Simulation summary

Calculations on CsMnBr3 (P63/mmc) with BEEF-vdW yield a spin magnetic moment of Mn of 4.46 Bohr magnetons. Experimentally, it has an ordered moment of 3.5 μB (CsNiCl3 type, for Mn, 4.5 K). Calculations on Mn3Al2Si3O12 (Ia-3d) with vdW-DF3-opt2 yield a spin magnetic moment of Mn of 4.24 Bohr magnetons. Calculations on FeSi-type MnSi with rVV10 yield a spin magnetic moment of Mn of 0.97 Bohr magnetons. In experiments on MnSi (P213), the ordered moment is 0.4 μB (B20, for Mn, approximate, helical ordered state). With vdW-DF-cx, we obtain for MnB4 (P21/c) a spin magnetic moment of Mn of 0.00 Bohr magnetons. With HSE06+D3, we obtain for SnMnPd2 (Fm-3m) a spin magnetic moment of Mn of 4.35 Bohr magnetons. As measured, it has an ordered moment of 4.2 μB (for Mn). With optB88-vdW, we obtain for Mn2BaAs2 (I4/mmm) a spin magnetic moment of Mn of 3.34 Bohr magnetons. When Mn2BaAs2 (I4/mmm) is measured, the ordered moment is 3.9 μB (ThCr2Si2 type, for Mn). With GGA-PBEsol, we obtain for iseite (Mo3Mn2O8) a spin magnetic moment of Mn of 3.82 Bohr magnetons and a spin magnetic moment of Mo of 0.02 Bohr magnetons. Experimentally, it has an ordered moment of 4.3 μB (for Mn, 4.2 K, neutron powder diffraction). With GGA-PBE, we obtain for C1b SnPtMn a spin magnetic moment of Mn of 3.75 Bohr magnetons. In the lab, SnPtMn (F-43m) shows an ordered moment of 3.52 μB (cubic half-Heusler, for Mn, 2 K, powder neutron diffraction). Calculations on cubic MnKCs2F6 with vdW-DF3-opt2 yield a spin magnetic moment of Mn of 3.16 Bohr magnetons. With MS2, we obtain for rock-salt MnO a spin magnetic moment of Mn of 4.12 Bohr magnetons. Measurements on MnO (Fm-3m) find an ordered moment of 4.79 μB (for Mn). With GGA-PBE, we obtain for MnBi2Te4 (R-3m) a spin magnetic moment of Mn of 4.26 Bohr magnetons. As measured, it has an ordered moment of 4.04 μB (for Mn, 10 K, neutron powder diffraction). Calculations on D03 Mn3Si with GGA-PBEsol yield a spin magnetic moment of Mn of 1.94 Bohr magnetons. Experimentally, it has an ordered moment of 2 μB (Heusler type, for Mn, Mn I site, approximate).